Within r²SCAN+U+rVV10, CoCrCl6 (space group C2) is found to have a V/N of 21.3 Å³/atom.
Within r²SCAN, a random alloy of Mo0.738Cr0.262Si2 (space group P6222) is found to have a V/N of 12.9 Å³/atom.
A random alloy of IrxRh1−xSi (x = 0.75) (space group Pnma) was studied in r²SCAN, where its V/N equals 14.0 Å³/atom.
Within r²SCAN+U, Mn2O(BO3) (space group P2_1/c) is found to have a V/N of 10.3 Å³/atom.
A random alloy of (SrxCa1−x)2CuO3 (x = 0.25) (space group Immm) was studied in r²SCAN, where its V/N equals 12.9 Å³/atom.
Within r²SCAN, a random alloy of IrAs0.75P2.25 (space group Im-3) is found to have a V/N of 17.0 Å³/atom.
Within r²SCAN, Zn5TeSe4 (space group R3m) is found to have a V/N of 23.9 Å³/atom.
Within r²SCAN+U, β-BiFeO3 (space group Pnma) is found to have a V/N of 12.0 Å³/atom. In experiments on BiFeO3 (R3c), the volume is 12.46 Å³/atom (298 K, diffraction).
Ba3ZnIn (space group Cmcm) was studied in r²SCAN+rVV10, where its V/N equals 41.2 Å³/atom.
Within r²SCAN, a random alloy of ScxBi1−xVO4 (x = 0.25) (space group I4_1/amd) is found to have a V/N of 13.7 Å³/atom.
Within r²SCAN, BaMg3SiN4 (space group I41/a) is found to have a V/N of 13.0 Å³/atom.
Within r²SCAN+rVV10, a random alloy of CdxMg1−xSe (x = 0.5) (space group P6_3mc) is found to have a V/N of 27.2 Å³/atom.